Calculated properties

At the PBEsol level, GaAl4As4Sb (Imm2) (constrained to the InAl4As4Sb lattice) shows a theoretical VBM–CBM gap of 0.82 eV.
At the evGW@r2SCAN level, Rb2Be2Br5Cl (Cm) shows a theoretical VBM–CBM gap of 7.59 eV.
According to r2SCAN, Ca2Rh3 (Immm) has a theoretical VBM–CBM gap of 0.00 eV.
At the r2SCAN+D3(BJ)-ATM level, Rb3NaLiI5 (Imm2) shows a theoretical VBM–CBM gap of 4.25 eV.
According to HSEsol+SOC, TaRuSi (Cmcm) (constrained to the TaCoSi lattice) has a theoretical VBM–CBM gap of 0.00 eV. Experiment gives unstrained TaRuSi (Ima2) a band gap of 0 eV (a metal, no gap).
According to mBJ, MgZn2O3 (I4/mmm) has a theoretical VBM–CBM gap of 3.46 eV. In the lab, MgZn2O3 (alloy, P63mc) shows a band gap of 3.99 eV (film, optical transmission).
At the HSE06 level, Ti3Si4 (I4/mmm) (constrained to the W3Si4 lattice) shows a theoretical VBM–CBM gap of 0.00 eV.
At the r2SCAN level, HgCdSe2 (Pmc21) shows a theoretical VBM–CBM gap of 0.22 eV.